Calculated properties

Experimentally, unstrained La4Ti3O12 (R-3) has a volume of 12.33 Å³/atom (diffraction). PBEsol predicts that rhombohedral La<sub>4</sub>Ti<sub>3</sub>O<sub>12</sub> in R-3, no. 148 ((0001) in-plane biaxial strain of -0.75%) has a volume of 12.0 Å^3/atom.

When NiSi2 (Fm-3m) is measured, the volume is 13.17 Å³/atom (diffraction). GFN1-xTB (tight binding) gives NiSi2 in Fm-3m a volume of 15.0 Å^3/atom.

PBEsol gives monoclinic Sc<sub>5</sub>AlN<sub>6</sub> in C2/m, no. 12 a volume of 10.7 Å^3/atom.

In the lab, SiC (P63mc) shows a volume of 10.36 Å³/atom (6-layer polytype, diffraction). MEAM (force field) gives 6H-SiC in P63mc (started as P63mc (form 1)) a volume of 10.4 Å^3/atom.

In experiments on unstrained LaAs (Fm-3m), the volume is 28.72 Å³/atom (diffraction). PET-MAD-S 1.6 (machine-learned potential) gives rock salt lanthanum arsenide in Fm-3m, no. 225 ((110) in-plane biaxial strain of -1%) a volume of 28.7 Å^3/atom.

Measurements on unstrained PtAl2 (Fm-3m) find a volume of 17.20 Å³/atom (diffraction). PBEsol gives fluorite-type PtAl2 in Fm-3m (+2% biaxial strain in the (001) plane) a volume of 17.5 Å^3/atom.

SevenNet-0 (machine-learned potential) gives orthorhombic CuSeO<sub>4</sub> (copper(II) selenate) in Cmcm, no. 63 (-1.5% [100] uniaxial strain) a volume of 12.6 Å^3/atom.

PBEsol predicts that NbWTi2O8 in Pm has a volume of 10.9 Å^3/atom.

GFN1-xTB (tight binding) gives SnSi5 in P3m1 a volume of 23.4 Å^3/atom.

PBEsol predicts that CaBe3O4 in P-62c has a volume of 9.8 Å^3/atom.

PBEsol gives orthorhombic InCuO in Cmme, no. 67 a volume of 17.1 Å^3/atom.

GFN1-xTB (tight binding) predicts that orthorhombic TaMo<sub>3</sub>S<sub>8</sub> in Imm2, no. 44 (+1% [001] uniaxial strain) has a volume of 17.5 Å^3/atom.

When unstrained NaNO3 (R-3c) is measured, the volume is 12.28 Å³/atom (diffraction). PBE gives nitratine (sodium nitrate) ((11-20) in-plane biaxial strain of -0.75%) a volume of 13.0 Å^3/atom.

PBEsol predicts that tetragonal SnHfO<sub>2</sub>S in P4/mmm, no. 123 has a volume of 16.8 Å^3/atom.

MEAM (force field) predicts that Fe3Al in Pm-3m (at 12 GPa) has a volume of 11.5 Å^3/atom.

PBEsol predicts that cubic LiYCu<sub>4</sub> in F-43m, no. 216 (-2.25% [110] uniaxial strain) has a volume of 14.6 Å^3/atom.

PET-OMAD-S (machine-learned potential) gives hexagonal AlSn in P-6m2, no. 187 (-1.5% [0001] uniaxial strain) a volume of 24.2 Å^3/atom.

PET-MAD-S 1.6 (machine-learned potential) gives rhombohedral PbZnSe<sub>2</sub> in R-3m, no. 166 a volume of 23.7 Å^3/atom.

PBE+D3(BJ) gives hexagonal Si<sub>3</sub>P<sub>4</sub> in P6<sub>3</sub>/m, no. 176 (at 1 GPa) a volume of 21.1 Å^3/atom.

Experiment gives Sc2O3 (Ia-3) a volume of 11.96 Å³/atom (diffraction). PBE predicts that monoclinic Sc<sub>2</sub>O<sub>3</sub> (scandium(III) oxide) in C2/m, no. 12 has a volume of 13.3 Å^3/atom.

r2SCAN gives cubic Ag<sub>2</sub>SnBr<sub>6</sub> in Fm-3m, no. 225 a volume of 29.9 Å^3/atom.

In the lab, unstrained Ba3SrNb2O9 (P63/mmc) shows a volume of 16.33 Å³/atom (diffraction). LDA predicts that trigonal Ba<sub>3</sub>SrNb<sub>2</sub>O<sub>9</sub> in P-3m1, no. 164 ((0001) in-plane biaxial strain of -1.5%) has a volume of 14.9 Å^3/atom.

MACE-MPA-0 (machine-learned potential) gives monoclinic CoPtNi<sub>2</sub> in C2/m, no. 12 a volume of 12.3 Å^3/atom.

PBEsol gives Mg2Zn3S5 in R3m (+3% biaxial strain in the (0001) plane) a volume of 21.3 Å^3/atom.

PET-OMAD-S (machine-learned potential) gives rhombohedral W<sub>2</sub>Si<sub>3</sub>C<sub>5</sub> in R3m, no. 160 a volume of 11.2 Å^3/atom.

PBEsol gives rhombohedral InCu<sub>3</sub>O<sub>2</sub> in R-3m, no. 166 (at 10 GPa) a volume of 13.6 Å^3/atom.

EAM (force field) gives tetragonal CoNi<sub>4</sub>Al<sub>5</sub> in P4/mmm, no. 123 (+1% [100] uniaxial strain) a volume of 11.5 Å^3/atom.

optB88-vdW predicts that L12 Pd<sub>3</sub>Fe has a volume of 14.7 Å^3/atom.

PBE gives tetragonal TaNbTe<sub>8</sub> in P422, no. 89 a volume of 30.2 Å^3/atom.

rev-vdW-DF2 predicts that BiSb3SeTe5 in Cm (remark: doubtful: it relaxed to a cell whose proportions differ from the given one's by over 8%) has a volume of 32.2 Å^3/atom.

r2SCAN predicts that rhombohedral Mn<sub>2</sub>Ir<sub>4</sub>HgGe in R-3m, no. 166 ((0001) in-plane biaxial strain of -3%) has a volume of 14.3 Å^3/atom.

Experimentally, KCl (Fm-3m) has a volume of 31.08 Å³/atom (298 K, diffraction). RPBE gives KCl (potassium chloride) a volume of 35.6 Å^3/atom.